[HSE06@PBE] HfSTe, two-dimensional (2D) nanosheet: computed minimum direct energy gap = 1.365 eV
[hybrid DFT (HSE06)] tetragonal PbAl₂ZrO₆ [P4/mmm], at 16 GPa: computed minimum direct energy gap = 4.022 eV
[PBE0@PBE] Ga2AlPAs2 [I-4m2], +0.75% uniaxial strain along [100]: computed minimum direct energy gap = 2.701 eV
[PBE0@PBE] GaB3N2As2 [Pmm2]: computed minimum direct energy gap = 2.617 eV
[HSE06+SOC] cubic AlAs [F-43m], on the lattice of AlP: computed minimum direct energy gap = 3.571 eV [experiment: unstrained AlAs (F-43m): smallest direct gap = 3.1 eV]
[PBE0@PBE] tetragonal Ba₂ZnN₂ [I4/mmm]: computed minimum direct energy gap = 1.934 eV
[hybrid DFT (HSE06)] tetragonal MgSnO₃ [I4/mcm]: computed minimum direct energy gap = 3.466 eV
[PBE0@PBE] LiSbNF [R3m]: computed minimum direct energy gap = 3.943 eV
[GW (G₀W₀@PBE)] rock-salt BaS [Fm-3m], +2% uniaxial strain along [001], other dimensions held: computed minimum direct energy gap = 3.555 eV [experiment: unstrained BaS (NaCl type, Fm-3m): smallest direct gap = 3.94 eV (single crystal, 2 K, direct gap at X point)]
[PBE+D3(BJ)] 1T-HfSe2 [P-3m1], -1.5% biaxial strain in the (0001) plane (remark: doubtful: the gap is so narrow that the bands may be crossed or inverted): computed minimum direct energy gap = 1.153 eV [experiment: unstrained HfSe2 (1T, P-3m1): smallest direct gap = 2.02 eV (reflectivity)]
[HSE06@PBE] orthorhombic Zn₄Te₂SSe [Amm2], at 6 GPa: computed minimum direct energy gap = 1.926 eV
[DFT (PBEsol)] HfSnSi2O8 [I-4m2]: computed minimum direct energy gap = 2.889 eV
[PBE0] orthorhombic CsSbI₄ [Cmmm]: computed minimum direct energy gap = 2.731 eV
[HSE06@PBE] tetragonal ordered W₀.₇₅Mo₀.₂₅O₃ [I4mm], at 3 GPa: computed minimum direct energy gap = 2.018 eV
[HSE06@PBE] monoclinic ordered Ge₀.₅Si₀.₅O₂ [P2₁]: computed minimum direct energy gap = 6.091 eV
[HSE06@PBE] YAl4BN6 [P3m1]: computed minimum direct energy gap = 3.673 eV
[GLLB-SC] rhombohedral MgCdSTe [R3m], +0.5% biaxial strain in the (11-20) plane: computed minimum direct energy gap = 1.948 eV
[GLLB-SC] 6H-ZnS [P6₃mc], +1.6% biaxial strain in the (0001) plane, other dimensions held: computed minimum direct energy gap = 3.552 eV [experiment: unstrained ZnS (6H, P63mc): band gap = 3.84 eV]
[PBE+D3(BJ)] alpha-SnO, +1.6% biaxial strain in the (001) plane: computed minimum direct energy gap = 1.836 eV [experiment: unstrained SnO (P4/nmm): smallest direct gap = 2.27 eV]
[DFT (r2SCAN)] monoclinic KH₂PO₃Te [Cm], +2.4% uniaxial strain along [010], other dimensions held: computed minimum direct energy gap = 3.596 eV
[HSE06@PBE] orthorhombic BeIBr [Ima2]: computed minimum direct energy gap = 5.471 eV
[DFT (PBE)] Sc4InN5 [I4/m]: computed minimum direct energy gap = 1.512 eV
[B3PW91] GeSi3 [R3m], at 2 GPa: computed minimum direct energy gap = 2.337 eV
[GLLB-SC] Ga3AlO6 [Cm]: computed minimum direct energy gap = 5.160 eV [experiment: Al0.5Ga1.5O3 (alloy, monoclinic beta, C2/m): band gap = 5.15 eV (film, XPS energy loss onset)]